Simulation summary

BaCuBi (space group I41md, No. 109), (110) slab, 6.6 Å film / hybrid DFT (HSE06) / theoretical smallest direct gap 1.010 eV
LuNbO4 (space group C2/m, No. 12), (110) slab, 11.3 Å film / DFT (PBEsol) / theoretical smallest direct gap 3.714 eV
InGeTe (space group R-3m, No. 166), atomically thin sheet, 2 layers / r2SCAN+D3(BJ) (remark: doubtful: the gap is so narrow that the bands may be crossed or inverted) / theoretical smallest direct gap 0.155 eV
ZnInPS (space group R3m), (11-20) surface, 12.0 Å film / hybrid DFT (HSE06) / theoretical smallest direct gap 2.308 eV
CaMgP (space group I4/mmm, No. 139), (100) slab, 4.1 Å film / hybrid DFT (HSE06) / theoretical smallest direct gap 0.790 eV
TlHF2 (space group I4/mcm), (100) surface, 11.7 Å film / hybrid DFT (HSE06) / theoretical smallest direct gap 4.932 eV
HfO2 (space group Pbcn, No. 60), (100) slab, 9.8 Å film / DFT (LDA) / theoretical smallest direct gap 4.013 eV [expt.: bulk HfO2 (monoclinic, P21/c): smallest direct gap = 5.61 eV (powder, 300 K, diffuse reflectance)]
Ba2ThAg2Se5 (space group C2/m, No. 12), (010) slab, 6.5 Å film / MS1 / theoretical smallest direct gap 1.346 eV
Na2Li2SrP2 (space group R-3m, No. 166), (11-20) slab, 11.1 Å film / HSE12s / theoretical smallest direct gap 1.491 eV
In2PSb (space group I-42d) / hybrid DFT (HSE06) / theoretical smallest direct gap 0.698 eV
GaI2 (space group C2) / r2SCAN+rVV10 / theoretical smallest direct gap 2.680 eV
CaBiO3 (space group P21/c, No. 14) / hybrid DFT (HSE06) / theoretical smallest direct gap 2.458 eV
RbAg2Cl3, (010)-oriented slab, about 8 Å thick (on the ordered crystal's own axes) / SCAN+rVV10 / theoretical smallest direct gap 2.608 eV
GaO (space group Immm, No. 71), (010) slab, 7.9 Å film / PBEsol+D3 / theoretical smallest direct gap 2.031 eV
MgHN (space group Ama2), (110) surface, 5.3 Å film / DFT (r2SCAN) / theoretical smallest direct gap 2.369 eV
MgZn4S4Te (space group R3m) / r2SCAN+rVV10+SOC / theoretical smallest direct gap 0.501 eV
GeI2 (space group P-3m1, No. 164) / hybrid DFT (HSE06) / theoretical smallest direct gap 2.626 eV
Cu2HgSiS4 (space group I-42m) / DFT (r2SCAN) / theoretical smallest direct gap 0.698 eV
Cd3S2Se (space group P63mc, No. 186) / DFT (r2SCAN) / theoretical smallest direct gap 1.246 eV
YAgS2 (space group P2/m, No. 10), (100) slab, 19.4 Å film / hybrid DFT (HSE06) / theoretical smallest direct gap 3.008 eV
Rb2MgClBr3 (space group Immm, No. 71), (100) slab, 10.0 Å film / HSE12+SOC / theoretical smallest direct gap 5.266 eV
CdZnS2 (space group Pmc21, No. 26), (110) slab, 6.8 Å film / hybrid DFT (HSE06) / theoretical smallest direct gap 2.951 eV
CaV2O6 (space group C2/c), (001) surface, 11.1 Å film / HISS / theoretical smallest direct gap 4.982 eV
Ge2SnF8 (space group C2/m, No. 12), atomically thin sheet, 2 layers / rVV10 / theoretical smallest direct gap 3.167 eV